Calculated properties

At the DFT-HSE06 level, kesterite Li₂CuPS₄ (remark: doubtful: it includes the strain energy of another functional's geometry) shows a formation energy per atom of -0.82 eV atom⁻¹.

At the DD-RSH-CAM+SOC level, ScBrI₂ (P2₁/m) shows a theoretical minimum direct band gap of 3.735 eV.

At the DFT-PBEsol level, VAu₄ (I4/mmm) (-3% isotropic strain within the (001) plane) shows a lowest Γ-point phonon frequency excluding acoustic modes (imaginary reported as negative) of 35.09 1/cm.

At the SevenNet-0 (machine-learned potential) level, RbIF₆ (R-3) shows a compression modulus of 7 GPa.

At the r²SCAN+SOC level, Mo2BGa (P63/mmc) shows a volume per atom of 13.5 Å3/atom.

At the DFT-HSE06 level, LiScPt (P2₁/m) shows a volume per atom of 17.0 Å3/atom.

According to DFT-PBEsol, InSb₂S (P-1) (remark: without LO-TO splitting) has an ω_max(Γ) of 245 1/cm.

At the DFT (LDA) level, SrHOCl (P6₃mc) shows a theoretical minimum direct band gap of 4.721 eV.

At the DD-PBE0 level, Fr₂CaTe₂ (Ibam) shows a theoretical bandgap of 3.31 eV.

According to DFT-r2SCAN, La₂PdCu (P4/mmm) has a lowest Γ-point phonon frequency excluding acoustic modes (imaginary reported as negative) of 47.47 1/cm.

According to SOGGA, Sc4In2C (I4/mmm) has a theoretical bandgap of 0.00 eV.

As measured, VIr (Cmmm) has a volume of 13.67 Å³/atom (diffraction). According to PET-OMAD-S (machine-learned potential), α-VIr (Cmmm) has a volume per atom of 13.4 Å3/atom.

At the DFT-HSE06 level, Ni₃Au₃Pd₂ (C222) shows a net magnetization of 0.38 Bohr magnetons per atom.

At the Stillinger-Weber (force field) level, Hg₄Se₃S (Amm2) (P = 1 GPa) shows a lowest Γ-point phonon frequency excluding acoustic modes (imaginary reported as negative) of 16.09 1/cm.

At the DFT-r2SCAN level, AuSn (P-6m2) shows a lowest Γ-point phonon frequency excluding acoustic modes (imaginary reported as negative) of 59.05 1/cm.

At the DFT-PBEsol level, Ca₂Au₂AsP (P3m1) shows a formation energy per atom of -0.90 eV atom⁻¹.

According to vdW-DF3-opt1, MoAu (Cmme) (in the unit cell of NbAu) (remark: doubtful) has a D(E) averaged from about 0.2 eV below to about 0.2 eV above EF of 0.861 states/eV per atom.

At the SCAN level, Ta₃In (P4/mmm) (+2.4% strain applied along the [001] axis) shows a D(E) averaged from about 0.2 eV below to about 0.2 eV above EF of 0.527 states/eV per atom and an average Fermi velocity of 3.860 10⁵ m/s.

According to DFT-r2SCAN, MgHf₃N₄ (Pm-3m) (+2.4% [001]/[110] shear strain) has a lowest Γ-point phonon frequency excluding acoustic modes (imaginary reported as negative) of 138.7 1/cm.

According to mBEEF, Zr₂Cr₃Ir (R-3m) has a D(E) averaged from about 0.2 eV below to about 0.2 eV above EF of 0.948 states/eV per atom.

According to DFT (LDA), La₂RuP (Amm2) has a volume per atom of 22.3 Å3/atom.

At the DFT-r2SCAN level, CaYPdAg (F-43m) shows a formation energy per atom of -0.53 eV atom⁻¹.

At the DFT-PBEsol level, cubic CaSiO3 perovskite (Pm-3m) (+1% uniaxial strain along [001]) shows a ΔE vs. the undeformed cell of 0.711 meV/atom and a longitudinal stress in uniaxial tension (+) or compression (−) of 2.726 GPa.

According to EAM (force field), AgPt₂Cu (Pmmm) has a compression modulus of 210 GPa.